Simulation summary

Task: estimate the DFT (r2SCAN) result for TaNbO4 (space group P21/c) (-3% uniaxial strain along [100]).
Answer: calculated bandgap 0.00 eV

Q: What does DFT (PBEsol) give for LiLaV2O7 (space group I-4m2) (+1% uniaxial strain along [110])?
A: The calculated bandgap is 0.27 eV.

Q: What does PW91 give for FeCoB (space group Fmmm)?
A: The calculated bandgap is 0.00 eV.

In the lab, Mo0.25W0.75S2 (alloy, P63/mmc) shows a band gap of 2.27 eV (1 layer, 300 K, scanning tunnelling spectroscopy).
Q: What does PBE+D3(BJ) give for W3MoS8 (space group P-6m2) (-2.25% biaxial strain in the (0001) plane, other dimensions held)?
A: The calculated bandgap is 0.83 eV.

Task: estimate the DFT (r2SCAN) result for Sc2GaAlO6 (space group P-6m2) (-1% biaxial strain in the (0001) plane).
Answer: calculated bandgap 4.07 eV

Task: estimate the HSE06@PBE result for In3GaP3As (space group Ima2).
Answer: calculated bandgap 0.92 eV

Q: What does GW (G₀W₀@PBE) give for LaScTe3 (space group P3m1)?
A: The calculated bandgap is 2.00 eV.

In the lab, unstrained PbS0.5Se0.5 (alloy, Fm-3m) shows a band gap of 0.33 eV (300 K).
Task: estimate the DFT (PBEsol) result for Pb2SSe (space group R-3m) (+3% uniaxial strain along [0001]).
Answer: calculated bandgap 0.16 eV

Task: estimate the HSE06@PBE result for LaH2F (space group P6/mmm).
Answer: calculated bandgap 3.25 eV

Task: estimate the HSE06@PBE result for LaBiAl2O6 (space group I-42m).
Answer: calculated bandgap 3.91 eV

In the lab, RbLaS2 (R-3m) shows a band gap of 3.84 eV (doped, band edge in photoluminescence excitation).
Task: estimate the HSE06@PBE result for RbLaS2 (space group R-3m) (+0.8% uniaxial strain along [0001]).
Answer: calculated bandgap 3.54 eV

Q: What does rev-vdW-DF2 give for NiBNP (space group P-6m2) (on the lattice of FeBNP)?
A: The calculated bandgap is 0.00 eV.

Task: estimate the DFT (r2SCAN) result for YCdInO4 (space group R3m) (at 7.5 GPa).
Answer: calculated bandgap 1.62 eV

Q: What does DFT (r2SCAN) give for Pb2ZrHfO6 (space group R3m) (+0.8% uniaxial strain along [0001])?
A: The calculated bandgap is 3.54 eV.

Q: What does RPBE give for Ni2GeSi (space group Pmc21) (-2.4% uniaxial strain along [100])?
A: The calculated bandgap is 0.00 eV.

Experiment gives Si3N4 (P31c) an optical gap of 5.6 eV (powder, diffuse reflectance edge).
Q: What does DFT (PBEsol) give for alpha-Si3N4?
A: The calculated bandgap is 4.55 eV.

Q: What does HSE06@PBE give for In3GaSe2S2 (space group P3m1) (-1% biaxial strain in the (0001) plane)?
A: The calculated bandgap is 1.45 eV.

Task: estimate the DFT (PBEsol) result for ZrGeSi2O8 (space group Pm).
Answer: calculated bandgap 1.53 eV

Q: What does DFT (PBE) give for GaAlN2 (space group P3m1) (at 0.5 GPa)?
A: The calculated bandgap is 2.71 eV.

Q: What does revPBE give for V3Nb2C5 (space group I4/mmm)?
A: The calculated bandgap is 0.00 eV.

Experimentally, AlGa2N3 (alloy, P63mc) has a band gap of 4.09 eV (film, photoluminescence peak).
Q: What does AM05 give for AlGa2N3 (space group P3m1)?
A: The calculated bandgap is 2.21 eV.

Q: What does DFT (r2SCAN) give for SrCaSn2O6 (space group Fm-3m) (at 7.5 GPa)?
A: The calculated bandgap is 2.93 eV.

Task: estimate the HSE06@PBE result for Zn2SnGeO6 (space group R3) (+1% biaxial strain in the (0001) plane).
Answer: calculated bandgap 3.23 eV

Task: estimate the GLLB-SC result for B3As2Sb (space group Imm2).
Answer: calculated bandgap 1.25 eV

Task: estimate the DFT (PBEsol) result for Zr2Fe2AsI (space group R3m) (at 5 GPa).
Answer: calculated bandgap 0.75 eV

Q: What does GW (G₀W₀@PBE) give for MgHgSe2 (space group P3m1) (-2.25% uniaxial strain along [1-100], other dimensions held)?
A: The calculated bandgap is 0.84 eV.

Task: estimate the DFT (PBE) result for Ni5Ga3 (space group Cmmm).
Answer: calculated bandgap 0.00 eV

Q: What does DFT (PBE) give for Ti2AgCu3Al2 (space group Pm) (-4.5% biaxial strain in the (010) plane)?
A: The calculated bandgap is 0.00 eV.

Task: estimate the vdW-DF-cx result for ScAlTe2H2 (space group Pmm2) (at 16 GPa).
Answer: calculated bandgap 0.00 eV

Task: estimate the DFT (PBE) result for an atomically thin sheet of SnGeS4 (+2% uniaxial strain in its plane, at right angles to a shortest lattice vector).
Answer: calculated bandgap 0.88 eV

In the lab, Si0.5Ge0.5 (alloy, amorphous) shows an optical gap of 1.43 eV (film, hydrogenated a-Si,Ge:H, about 50 at.% Ge, magnetron sputtered, Tauc plot).
Task: estimate the DFT (PBEsol) result for SiGe (space group I-4m2).
Answer: calculated bandgap 0.36 eV

Task: estimate the r2SCAN+D4 result for GaAl2BN4 (space group P-6m2) (at 2 GPa).
Answer: calculated bandgap 2.22 eV